DFT results

monoclinic Cs2TaSbO6 [C2/m]; r2SCAN; calculated band gap: 4.04 eV
ScFe4Al8 [I4/mmm]; r2SCAN; calculated band gap: 0.00 eV
rhombohedral Cd2P2Se6 [R-3]; r2SCAN; calculated band gap: 1.60 eV [measured: band gap = 2.28 eV (rhombohedral)]
NaCl-type CsH; GW (G₀W₀@HSE06); calculated band gap: 4.86 eV [measured: band gap = 4.4 eV (at zero pressure)]
2H-PbI2; vdW-DF-cx; calculated band gap: 2.17 eV [measured: band gap = 2.32 eV (hexagonal, 298 K)]
orthorhombic SrCa2Bi2 intermetallic [Pnma]; r²SCANh; calculated band gap: 0.99 eV
triclinic bismuth aluminum selenide BiAl4Se5 [P1]; HSE06; calculated band gap: 1.54 eV
trigonal CaAu6Bi2 intermetallic [P3m1]; HSE06; calculated band gap: 0.00 eV
SrRu2O6 [P-31m]; HSE06; calculated band gap: 2.35 eV [measured: band gap = 0.4 eV (single crystal, 10 K, Ru L3 RIXS)]
orthorhombic thulium manganese germanide TmMn4Ge [Cmcm]; r2SCAN (remark: 4f levels left out); calculated band gap: 0.00 eV
cubic Ni2NbIn intermetallic [Fm-3m]; r2SCAN; calculated band gap: 0.00 eV
Y6Se11 [Pm]; HSE06; calculated band gap: 0.69 eV